Calculated properties

When B2 ScIr (Pm-3m) is calculated with r2SCAN0, the formation energy is -1.32 eV/atom. In the lab, ScIr (Pm-3m) shows a formation enthalpy of -179.4 kJ/mol (powder, direct synthesis calorimetry).

We ran r2SCANh on perovskite CoF₃K (Pm3̄m, cubic) and found that its spin moment of Co is 2.62 μB. As measured, it has an ordered moment of 3.3 μB (perovskite, for Co).

When kalininite (Cr₂S₄Zn) is calculated with revPBE (remark: without LO-TO splitting), the highest zone-center phonon frequency is 360 cm-1.

We ran OFR2 on Na₃Si₁₇ (Fd3̄m, cubic) and found that its lattice constant a is 14.681 Å. Measurements on it find a = 14.712 Å (clathrate-II, 300 K, synchrotron powder XRD).

When SrIn2O4 (Pnma) is calculated with r2SCAN+D3, the lattice constant a is 9.813 Å, the lattice constant b is 3.267 Å and the lattice constant c is 11.496 Å. When it is measured, a = 9.809, b = 3.265, c = 11.449 Å (diffraction, on the paper's own axes).

When B₂CaO₈Si₂ (Pnma, orthorhombic) is calculated with r2SCANh, the theoretical band gap is 7.43 eV.

We ran B3LYP on BIn₂O₁₂P₃ (P6₃/m, hexagonal) and found that its formation energy is -2.27 eV/atom.

We ran revPBE+D3 on zinc-blende ClCu (F4̄3m, cubic) and found that its electronic permittivity is 5.00. Experimentally, it has an electronic permittivity of 3.7.

When 1T-TiSe2 (P-3m1) is calculated with vdW-DF-cx (remark: the same as without the splitting, since it is a metal in vdW-DF-cx), the highest phonon at Γ with LO-TO splitting is 305 cm⁻¹.

When Bi₂Cl₃Cs₃I₆ (P3̄m1, trigonal) is calculated with GGA-PBEsol, the volume is 41.2 Å³/atom.

We ran PBE0 on AlB2-type B₂Hf and found that its bulk modulus is 263 GPa. Experiment gives B2Hf (P6/mmm) a bulk modulus of 222 GPa.

When B2 NiAl (Pm-3m) is calculated with GGA-PBEsol, the lattice constant a is 2.863 Å. Measurements on it find a = 2.887 Å (298 K).